DFT results

- monoclinic ScInCd2Al2O8 [No. 6], P = 6 GPa: PBEsol computed band gap 1.60 eV
- tetragonal perovskite PbTiO3: GW (G₀W₀@PBE) computed smallest direct gap 3.809 eV
- orthorhombic LaCoO3 [No. 74], (010) in-plane biaxial strain of -1.5%: r2SCAN density of states within about 0.2 eV of the Fermi level 0.226 states/eV per atom, spin polarisation near the Fermi level -22.47 %, largest spin moment on one atom 1.435 μB
- BZrN2Cl [I-4m2]: LDA (remark: without LO-TO splitting) top optical phonon 1670 cm-1
- cubic GaP: TPSS volume 20.6 Å³/atom; vs lab value: volume = 20.24 Å³/atom (diffraction)
- orthorhombic Sr2OI2 [No. 65]: PBE computed smallest direct gap 2.785 eV
- monoclinic SnGe2O6 [No. 15]: r2SCAN (remark: without LO-TO splitting) top optical phonon 984 cm-1
- cubic RbKCa2F6 [No. 225]: PBE Poisson's ratio (Hill average) 0.271, longitudinal speed of sound in a polycrystal 5.310 km/s, transverse speed of sound in a polycrystal 2.976 km/s, elastic Debye temperature 375.4 K
- NaAuC2N2 [R-3]: SevenNet-0 (machine-learned potential) lowest optical phonon at the zone centre (negative if imaginary) 24.30 cm⁻¹
- tetragonal Sr2PdHgO4 [No. 123]: LDA energy of formation -1.93 eV/atom
- trigonal NiSi2 [No. 164]: MACE-MPA-0 (machine-learned potential) energy of formation -0.10 eV/atom; vs lab value: NiSi2 (Fm-3m): formation enthalpy = -20.85 kcal/mol (298 K)
- trigonal Al2B2N3As [No. 156], using the Al2B2N3P cell parameters: PBE density of states within about 0.2 eV of the Fermi level 0.050 states/eV per atom